At the PBEsol level, a 2D slab of zirconium triselenide (under an in-plane biaxial strain of +1.6%) shows an E_vac − E_VBM of 5.4 eV.
At the PBEsol level, LuGaAl2O6 [Cm] shows a calculated Eg (direct) of 3.181 eV.
At the PBE level, the Hf-Ag-Cd compound Hf₂AgCd [P4mm] (biaxial ε∥ = -1.5%, (001) plane) shows a softest optical mode frequency at q = 0 (negative if unstable) of 80.30 cm-1.
According to r2SCAN, ilmenite-type cadmium titanium oxide (remark: without LO-TO splitting) has a highest-frequency Γ mode without LO–TO splitting of 693 cm-1. Experimentally, it has a highest zone-centre phonon of 694 cm⁻¹ (powder, Raman spectroscopy).
At the PBEsol level, β-tin [I4₁/amd] shows a mean density of states in a window of roughly ±0.2 eV centred on EF of 0.469 states/eV per atom and a ⟨vF⟩ of 13.01 10⁵ m/s.
At the PBEsol level, the magnesium zinc oxide MgZnO₂ [P6̄m2] (biaxial ε∥ = -1.5%, (101̄0) plane) shows a directional harmonic mean hole mass ⟨1/mh*⟩⁻¹ of 1.006 m₀, a strain energy Es of 2.820 meV per atom and a mean in-plane stress (negative in compression) of -2.603 GPa.
At the LDA level, PbSnO2 [Cmc21] (at 3 GPa) (remark: doubtful: the k-points may have missed a band edge, or a crossing of bands) shows an electron effective mass of 0.22 m₀.
At the PBEsol level, the Fe-Co-Ni compound Fe₅Co₂Ni₃ [P2/m] shows a cell volume per atom of 11 A^3/atom.
According to LDA, the hafnium vanadium oxide HfVO₄ [Pmc2₁] has a ΔHf of -3.1 eV atom⁻¹.
According to PBE, magnesium phosphide [Pn3̄m] has a cell volume per atom of 22 A^3/atom. Experiment gives Mg3P2 (Pn-3m) a volume of 20.75 Å³/atom (diffraction).
According to PET-OMat-S (machine-learned potential), Cl1 Cs2 P1 Rb2 [R3̄m] has a ΔHf of -0.8 eV atom⁻¹.
At the GFN1-xTB (tight binding) level, Al1 B4 N5 [R3m] shows a Hill-averaged shear modulus GH of 211.0 GPa, a modulus of elasticity (Hill average) of 510.2 GPa, an elastic constant C11 of 613.0 GPa, an elastic constant C12 of 134.8 GPa and an elastic constant C13 of 120.1 GPa.
At the MACE-MPA-0 (machine-learned potential) level, the tantalum niobium oxide TaNbO₄ [Cmmm] shows a bulk elastic modulus of 227 GPa.
According to PET-OMat-S (machine-learned potential), the Rb-Au-Sn compound Rb₄Au₇Sn₂ [R3̄m] (+0.75% [0001] uniaxial strain) has a strain energy Es of 0.253 meV per atom and a σ (uniaxial, tension positive) of 0.337 GPa.
At the PBE level, rutile stannic oxide [P4₂/mnm] (pressure: 5 GPa) shows an elastic constant C33 of 406.5 GPa and an elastic constant C44 of 89.22 GPa. Experimentally, SnO2 (P42/mnm) at ambient pressure has a C33 of 449.6 GPa (single crystal). Experimentally, SnO2 (cassiterite (rutile structure), P42/mnm) at ambient pressure has a C44 of 103.1 GPa (298 K).
According to GFN1-xTB (tight binding), anatase titania (biaxial ε∥ = +2%, (001) plane) has a cell volume per atom of 10 A^3/atom. In experiments on unstrained TiO2 (I41/amd), the volume is 11.37 Å³/atom (298 K, diffraction).
According to revPBE, hexagonal Ni₂In (pressure: 10 GPa) (remark: doubtful: the average over energy may be far from the value at the Fermi level itself, and can even change the other way) has a mean density of states in a window of roughly ±0.2 eV centred on EF of 0.663 states/eV per atom.
According to PBE, Ga1 In1 N1 Sb1 [R3m] has a ΔHf of 0.2 eV atom⁻¹.
According to r2SCAN, orthorhombic barium bromide has a cell volume per atom of 35 A^3/atom. As measured, it has a volume of 33.90 Å³/atom (diffraction).
According to TPSS, aluminium arsenate [I4̄] has a calculated Eg (direct) of 4.530 eV.
At the r2SCAN level, alpha-WB [I41/amd] (+1.6% biaxial strain in the (001) plane) shows a calculated VBM–CBM gap of 0.0 eV. As measured, unstrained WB (I41/amd) has a band gap of 0 eV (a metal, no gap).
At the PBE level, Hf2 O8 Si1 Sn1 [Cmm2] (biaxial ε∥ = -1.5%, (010) plane) shows a cell volume per atom of 11 A^3/atom.
At the PBEsol level, LaCeO3 [P3m1] (+2.4% biaxial strain in the (0001) plane, other dimensions held) (remark: doubtful: the gap is so narrow that the bands may be crossed or inverted) shows a calculated VBM–CBM gap of 0.0 eV.
At the PBE level, WO2 [P21/c] (remark: doubtful: it includes the strain energy of another functional's geometry) shows a ΔHf of -1.6 eV atom⁻¹. In the lab, it shows a formation enthalpy of -589.5 kJ/mol, or -2.037 eV/atom (monoclinic, 298 K).
According to PW91, cubic lead hafnate (remark: doubtful: it includes the strain energy of another functional's geometry) has a ΔHf of -2.5 eV atom⁻¹.
According to PBE, the Ta-W-Al compound TaWAl₁₀ [P312] (+2.4% [112̄0] uniaxial strain) has a cell volume per atom of 16 A^3/atom.
At the PBEsol level, the tantalum hafnium niobium silicide TaHf₂NbSi₄ [Pmmm] shows a ΔHf of -0.4 eV atom⁻¹.
According to PBE0, Sn7Si [P3m1] (+0.75% biaxial strain in the (0001) plane) (remark: doubtful) has a calculated VBM–CBM gap of 0.2 eV.
According to PBE, Cd3 Hg1 S3 Se1 [P3m1] has a softest optical mode frequency at q = 0 (negative if unstable) of 22.68 cm-1.
At the revPBE level, a 2D slab of stannous oxide shows a calculated VBM–CBM gap of 3.1 eV.
According to PBE+SOC, Hf3 S2 Se3 Te1 [P3m1] (biaxial ε∥ = -1.2%, (0001) plane) has a calculated VBM–CBM gap of 0.0 eV.
According to rev-vdW-DF2, ZnSnO2 [P-6m2] has a cell volume per atom of 17 A^3/atom.